NiTi (P4/nmm, #129) | HISS | density of states N(E) averaged over approximately EF ± 0.2 eV 0.835 states/eV per atom | Fermi-surface average of vF 2.908 10⁵ m/s
ordered Ba0.5Sr0.5O (P4/mmm, #123) | vdW-DF-cx | theoretical bandgap 2.20 eV
Sn3Si5GeC3 (Cm) | r2SCAN | atomic volume 18.3 Å³ per atom
Ni4Fe (Immm, #71) | MEAM (force field) (remark: without LO-TO splitting) | ω_max(Γ) 312 cm^-1
Ta2Si (I4/mcm, #140), under biaxial strain of +3% in the (001) plane | PET-OMAD-S (machine-learned potential) | atomic volume 16.3 Å³ per atom
MoCrNb (Imma, #74) | LDA | formation energy per atom 0.08 eV atom⁻¹
CaPtCN (P4/nmm) | HSE06 (remark: doubtful: it includes the strain energy of another functional's geometry) | formation energy per atom -0.37 eV atom⁻¹
Zn2AgHf (Fm-3m, #225) | PBEsol+SOC | lowest zone-center optical phonon frequency (negative if imaginary) 115.2 cm^-1
HgCd3O4 (Pmmm), +1.5% uniaxial strain along [010] | r2SCAN (remark: without LO-TO splitting) | ω_max(Γ) 414 cm^-1
Zr2Ta2AgAu (P4mm) | PBEsol | density of states N(E) averaged over approximately EF ± 0.4 eV 0.827 states/eV per atom | highest phonon frequency at q = 0 for the cell used in the calculation 199.8 cm^-1 | ΔH_mix relative to ZrTaAg (P4/nmm) and ZrTaAu (P4/nmm) -3.289 meV per atom
AgBTe2 (C2/m, #12) | HSE06 | formation energy per atom 0.07 eV atom⁻¹
Al3Ga2InAs6 (P3m1, #156), under biaxial strain of +4.5% in the (0001) plane | PBEsol | E(ε) − E(0) 41.37 meV per atom | mean in-plane stress (negative in compression) 5.775 GPa
ZnO (P3m1) | rigid-ion Morse (force field) | atomic volume 11.6 Å³ per atom [measured: ZnO (P63mc): volume = 11.90 Å³/atom (293 K, diffraction)]
ZnTe (R3m, #160) | PBEsol (remark: doubtful) | static k value 11.3 [measured: ZnTe (zincblende): static permittivity = 10.1 (clamped)]
Al2YSc2N5 (R3m, #160), under biaxial strain of +3% in the (0001) plane | LDA (remark: doubtful: the gap is so narrow that the bands may be crossed or inverted) | theoretical lowest direct band-gap energy E_dir 1.198 eV
AlB7N8 (P3m1), +0.5% biaxial strain in the (0001) plane | r2SCAN | strain along the (0001) plane normal -0.077 %